Computed values

Crystal, Symmetry, Case, Theory, Remark, Result, expt.
tetragonal HfCuGe2, P4/nmm, "(101)-oriented surface, 10.4 Å film", MS-B86bl, doubtful: it includes the strain energy of another functional's geometry, surface energy γ 1.7 J/m², -
monoclinic SrNa2SeS, C2/m, -, PBEsol+D3(BJ), doubtful: it includes the strain energy of another functional's geometry, E_form -1.6 eV atom⁻¹, -
monoclinic LiCoPO4, C2/c, -, r²SCAN, -, largest local spin magnetic moment μ_spin 2.653 μB, "LiCoPO4 (olivine, orthorhombic, Pnma): ordered moment 3.54 μB (single crystal, for Co, 2 K, single-crystal neutron diffraction)"
monoclinic TiTa2C2, C2/c, -, r²SCAN, -, calculated band gap 0.0 eV, -